Calculated properties

DFT (PBEsol) run on Cs₂S₃ in Cmc2₁ finished: frequency of the lowest Γ-point optical mode (negative values denote imaginary frequencies) = 30.87 1/cm, mean clamped-ion dielectric constant = 4.086, static refractive index n(0) averaged over directions = 2.021
DFT (PBEsol) run on K2AuMnF6 in Fm-3m, on the lattice of K2AgMnF6 finished: average distance from each atom to its closest neighbor = 2.180 Å, average distance from the Au site to its 6 nearest neighbors = 2.325 Å
vdW-DF run on CaB₂I₈ in P-3m1 finished: electron effective mass m* = 0.38 m_0
rVV10 run on Mo4SSe7 in Pm, -1% uniaxial strain along [100] finished: calculated direct band gap = 1.061 eV
SevenNet-l3i5 (machine-learned potential) run on ScAlSb₂ in P4/mmm finished: ΔEf = -0.40 eV/atom
vdW-DF run on ordered CdS₀.₅Se₀.₅ in P4/nmm finished: cell volume per atom = 23.7 Å^3/atom
DFT (PBEsol) run on high quartz (SiO₂), (11-20) plane strained biaxially by -3.6% finished: cell volume per atom = 13.3 Å^3/atom [experiment: unstrained SiO2 (P6222): volume = 13.23 Å³/atom (diffraction)]
DFT (PBEsol) run on Ni₃AgAl₄ in Cmmm, (001) plane strained biaxially by -0.75% (remark: doubtful) finished: E_strain = 0.983 meV atom⁻¹
DFT (PBE) run on SrLi₂Si₂ in I4/mmm finished: frequency of the lowest Γ-point optical mode (negative values denote imaginary frequencies) = 126.5 1/cm
SevenNet-0 (machine-learned potential) run on MgPbZr2O6 in Pmm2 finished: frequency of the lowest Γ-point optical mode (negative values denote imaginary frequencies) = -163.5 1/cm
DFT-LDA run on SnSi₄C₃Ge₂ in R3m finished: density of states within about 0.2 eV of the Fermi energy = 0.227 states/eV per atom
PET-MAD-S 1.6 (machine-learned potential) run on PdAuAg₂ in Pmm2 finished: ΔEf = -0.07 eV/atom
HSE06@PBE run on AlN, sheet finished: electron affinity = 2.18 eV
PBE+D3(BJ) run on Zn5Se3Te2 in Imm2, +1% uniaxial strain along [001] finished: electron effective mass m* = 0.09 m_0
r2SCAN meta-GGA run on W₂B in Pbcn finished: calculated band gap = 0.00 eV [experiment: W2B (I4/mcm): band gap = 0 eV (a metal, no gap)]
PBE+rVV10L run on InSc₂N₃ in P-3m1 finished: cell volume per atom = 11.9 Å^3/atom